Computed values

tetragonal InAl2BN4 (P-42m, no. 111), Va(In)^0 center, 32-atom cell, from the pure elements / r2SCAN / formation energy: 4.0 eV
triclinic Ca3SiO4Br2 (P-1, no. 2) / GAM / orientationally averaged electronic relative permittivity ε_r,∞: 3.251 / mean long-wavelength refractive index: 1.803
alpha-spodumene (LiAlSi2O6), (0 0 1) surface plane, 4.9 Å film / rigid-ion Morse (force field) / E_surf: 2.0 J/m2
monoclinic Y2RhSn (P2_1/m, no. 11) / HISS / theoretical electronic band gap: 0.0 eV
triclinic Ta9V3Nb2 (P1, no. 1) / LDA / D(E) averaged from about 0.4 eV below to about 0.4 eV above E_F: 1.434 states/eV per atom
cubic PtIn2(3 1 1) slab (Fm-3m, no. 225), 9.6 Å film / PBEsol / D(E) averaged from about 0.2 eV below to about 0.2 eV above E_F: 0.543 states/eV per atom
rhombohedral Fe2Ir3(10-11) slab (R-3m, no. 166), 4.6 Å film / r2SCAN / magnetization M: 1.5 μB per atom
monoclinic MgZn2HgSTe3 (Pm, no. 6) / SOGGA / arithmetic mean of the Voigt and Reuss shear moduli: 17.86 GPa / Hill-averaged Young's modulus: 47.72 GPa / maximum phonon frequency at Γ (simulation cell): 341.6 1/cm / VRH Poisson's ratio: 0.336 / polycrystalline longitudinal sound velocity: 3.556 km s⁻¹ / transverse wave speed c_T in a polycrystalline solid: 1.769 km s⁻¹
cubic EuPtGe (P2_13, no. 198), La(Eu) center, 1 in 8 / r2SCAN / ΔE_sub: -0.4 eV
tetragonal ZrTiO4(1 0 0) slab (P-42_1m, no. 113), 7.1 Å film / GW (G0W0 from r2SCAN) / theoretical electronic band gap: 5.1 eV [observed: bulk ZrTiO4 (alloy, Pbcn): band gap 3.65 eV (diffuse reflectance at room temperature)]
monoclinic Pb3SSe2 (P2_1/m, no. 11), Va(Se)^0 center (site 2 of 2), 24-atom cell / HSE06 / theoretical largest E_g near the Fermi energy: 0.411 eV / theoretical electronic gap between occupied and empty levels: 0.411 eV
Rb4Hg2O (C2/m), (110) surface, 8.2 Å film / r2SCAN / E_surf: 0.2 J/m2